Calculated properties

Formula  Symmetry  System  Theory  Remark  Result  measured
Nb5V  C2/m  (010) surface, 20.4 Å film  DFT (PBEsol)  -  mean distance to the nearest neighbour 2.713 Å; distance between the film's outermost nuclei 17.95 Å; shortest distance between two atoms 2.626 Å  -
hexagonal Zr₂V₃Ir  P6₃/mmc  (101̄0) surface plane, 8.9 Å film  HSE12s  -  density of states within about 0.2 eV of the Fermi level 0.881 states/eV per atom  -
tetragonal Fe₈Pt  I4/mmm  -  PET-OMat-S (machine-learned potential)  -  volume 12.3 Å³ per atom  -
In5P3As2  C2  (100) surface, 18.8 Å film  hybrid DFT (HSE06)  -  calculated smallest direct gap 1.342 eV  In5P3As2 (alloy, F-43m): band gap 0.93 eV (film, 4 K, photoluminescence)
Pd2B  Pnnm  Al substituting for B, 1 in 8  DFT (r2SCAN)  -  density of states within about 0.4 eV of the Fermi level 0.259 states/eV per atom  -
tetragonal LiVO₂  I4₁/amd  neutral lithium-on-vanadium antisite defect (Li_V), 32-atom cell  DFT (r2SCAN)  doubtful: the run may have ended in a false, metastable or unconverged electronic or spin state  mean outward shift of the defect site's first shell of neighbours 0.061 Å; largest shift of a host atom 0.162 Å  -
tetragonal CaLaCo₄P₄  P4/mmm  -  rMS-RPBEl  doubtful: it includes the strain energy of another functional's geometry  formation energy -0.87 eV per atom  -
orthorhombic Cu₃SbS₄  Pmn2₁  magnesium-on-copper substitution (Mg_Cu) (site 1 of 2), 1 in 12  optPBE-vdW  -  density of states within about 0.4 eV of the Fermi level 0.340 states/eV per atom  -
BaSrIrGa  R3m  -  HSEsol+SOC  -  calculated band gap 0.00 eV  -
tetragonal PtCu  I4₁/amd  (001) surface plane, 15.2 Å film  DFT (PBEsol)  -  work function 5.47 eV  -
cubic Ba₂MoCrO₆  Fm3̄m  -  DFT (r2SCAN)  doubtful  lattice constant a 7.991 Å  -
tetragonal BaAl₂Sn₂  P4/nmm  neutral aluminum-on-tin antisite defect (Al_Sn) (4-fold site), 30-atom cell  hybrid DFT (HSE06)  -  density of states within about 0.4 eV of the Fermi level 0.306 states/eV per atom  -
Zr2CoGe  P21/m  (001) surface, 6.9 Å film  r2SCAN+rVV10  -  calculated band gap 0.00 eV  -
rhombohedral GeBi₂Te₄  R3̄m  mercury-on-bismuth substitution (Hg_Bi), 1 in 8  hybrid DFT (HSE06)  -  calculated widest gap near the Fermi level 1.076 eV; calculated gap between filled and empty levels 0.000 eV  undoped GeBi2Te4 (R-3m): band gap 0.18 eV
Mg2Al3GaS4Se4  P1  -  DFT (PBEsol)  -  transverse speed of sound in a polycrystal 2.456 km/s; elastic Debye temperature 284.7 K  -
monoclinic FeNb₂O₆ (iron(II) niobate)  C2/m  -  DFT (r2SCAN)  -  electron effective mass 1.85 electron masses  -
orthorhombic TaNb₁₂Sb₃  Pmmm  -  vdW-DF-cx  doubtful: it includes the strain energy of another functional's geometry  formation energy -0.24 eV per atom  -
monoclinic HfZr₄Nb₂N₇  Cm  neutral missing nitrogen atom (v_N) (site 4 of 7), 42-atom cell, from the pure elements  r2SCAN+SOC  doubtful: it includes the strain energy of another functional's geometry  formation energy 2.43 eV  -
tetragonal Co₄Ni  I4/m  -  DFT (r2SCAN)  doubtful: it includes the strain energy of another functional's geometry  formation energy 0.00 eV per atom  -
tetragonal Ti₅In₂Sn  I4/mmm  (100) surface plane, 4.1 Å film  DFT (r2SCAN)  -  work function 4.20 eV  -
rhombohedral Ru₅Ni₂  R3̄m  -  vdW-DF3-opt1  -  density of states within about 0.2 eV of the Fermi level 1.309 states/eV per atom  -
MgMnSTe  Pmc21  -  hybrid DFT (HSE06)  -  volume 27.4 Å³ per atom  -
In2AlGaO6  Cm  -  r2SCAN+D3(BJ)  -  mean distance from Ga to its 4 nearest neighbours 1.867 Å; mean distance from Al to its 4 nearest neighbours 1.795 Å  -
Ga8P3As2Sb3  P3m1  neutral P interstitial, 48-atom cell  DFT (r2SCAN)  -  largest shift of a host atom 1.226 Å  -